DFT results

Calculations on InScN2 [R-3m, rhombohedral] (-1% (10-10) biaxial strain) with DFT-PBE yield a calculated band gap of 1.85 eV.

Calculations on cubic perovskite PbBaO3 with SevenNet-0 (machine-learned potential) yield a bulk modulus of 98 GPa.

With optB88-vdW, we obtain for Nb3TaS8 [P-6m2, hexagonal] a formation energy of -1.27 eV per atom.

Calculations on Ca5CdO6 [Cm] with PBE+D3(BJ) yield a calculated band gap of 2.44 eV.

With DFT (LDA), we obtain for AlInN2 [P3m1, trigonal] (+1% [0001] uniaxial strain) an energy relative to the unstrained cell of 1.180 meV/atom and a uniaxial stress, positive in tension of 3.045 GPa.

With DFT-PBEsol, we obtain for ZrSiO4 [P21212, orthorhombic] (cell parameters taken from GeSiO4) a mean electron effective mass of 0.87 electron masses.

Calculations on ReMoO6 [P4212] with DFT (LDA) (remark: doubtful) yield a density of states within about 0.4 eV of the Fermi level of 0.150 states/eV per atom.

Calculations on rock-salt GaN [Fm-3m, cubic] (+1.6% strain along the [111] axis, no transverse cell relaxation) with GFN1-xTB (tight binding) yield an energy relative to the unstrained cell of 1.769 meV/atom and a uniaxial stress, positive in tension of 3.183 GPa.

Calculations on Pt2CoNi [P2/m] with DFT-PBE yield a net magnetic moment of 0.79 μB per atom.

Calculations on MoW3S8 [Pmm2, orthorhombic] (+1.6% (010) biaxial strain) with PBE+D3(BJ) yield a longest distance from W to its first shell of neighbours of 2.418 Å and a strain normal to the (010) plane of -0.515 %.

With rVV10, we obtain for SnCdSe2 [P-6m2, hexagonal] a density of states within about 0.2 eV of the Fermi level of 0.355 states/eV per atom.

With Stillinger-Weber (force field), we obtain for Cd2ZnSTe2 [Imm2] (-2% biaxial strain in the (001) plane) a volume of 28.2 Å³ per atom.

With DFT-PBE, we obtain for AlYN2 [R3m, rhombohedral] an elastic constant C13 of 80.03 GPa, an elastic constant C33 of 293.5 GPa, an elastic constant C44 of 1.04 GPa and a Poisson's ratio (Hill average) of 0.421.

Calculations on Sr4Sb2O [I4/mmm] (on the lattice of Sr4As2O) with MACE-MPA-0 (machine-learned potential) yield a shear modulus (Hill average) of 34.08 GPa, a Young's modulus (Hill average) of 87.11 GPa, an elastic constant C11 of 122.0 GPa, an elastic constant C12 of 37.03 GPa, an elastic constant C13 of 37.81 GPa and an elastic constant C33 of 119.6 GPa.

Calculations on Sc2YN3 [I4/mmm, tetragonal] (+2.4% biaxial strain in (001), no Poisson relaxation) with BLYP yield an energy relative to the unstrained cell of 16.71 meV/atom and a mean in-plane stress, positive in tension of 8.328 GPa.

Calculations on Ga2ZnS4 [R-3m, rhombohedral] with PET-OMAD-S+D3(BJ) (machine-learned potential) yield a formation energy of -0.77 eV per atom.

With rVV10, we obtain for Re2SSe2Te [P3m1, trigonal] a net magnetic moment of 0.07 μB per atom.

With DFT-PBE, we obtain for Ni2GaSn3 [Fd-3m] a net magnetic moment of 0.00 μB per atom.

Calculations on Si2GeC [P-4m2, tetragonal] with DFT (LDA) yield a volume of 14.8 Å³ per atom.

With DFT-PBEsol, we obtain for cubic PbCsBr3 [Pm-3m, cubic] a hole mass (harmonic mean over directions) of 0.134 m_e. In experiments on PbCsBr3 (Pnma), the hole mass is 0.24 m_e (single crystal, angle-resolved photoelectron spectroscopy).

Calculations on Ga3P2As [I-4m2, tetragonal] with MACE-MPA-0 (machine-learned potential) yield a shear modulus (Hill average) of 41.86 GPa, a Young's modulus (Hill average) of 106.5 GPa, an elastic constant C11 of 139.6 GPa, an elastic constant C12 of 36.89 GPa, an elastic constant C13 of 57.64 GPa and an elastic constant C33 of 116.7 GPa.

Calculations on C [Fmmm, orthorhombic] (+1% [100] uniaxial strain) with DFT-PBEsol yield a calculated band gap of 0.00 eV. In the lab, unstrained C (phase not stated) shows a band gap of 5.4 eV.

Calculations on MoCrCaO6 [P312, trigonal] with LAK yield a density of states within about 0.2 eV of the Fermi level of 0.428 states/eV per atom, a spin polarisation near the Fermi level of 100 % and a largest spin moment on one atom of 2.123 μB.

With DFT (r2SCAN), we obtain for Ni a density of states within about 0.2 eV of the Fermi level of 1.224 states/eV per atom, a mean Fermi velocity of 3.556 10⁵ m/s, a spin polarisation near the Fermi level of -77.11 %, a shear modulus (Hill average) of 108.8 GPa, a Young's modulus (Hill average) of 279.7 GPa and an elastic constant C11 of 309.8 GPa. As measured, it has a shear modulus of 79 GPa (soft-annealed), a Young's modulus of 200 GPa (annealed) and a C11 of 251 GPa (298 K).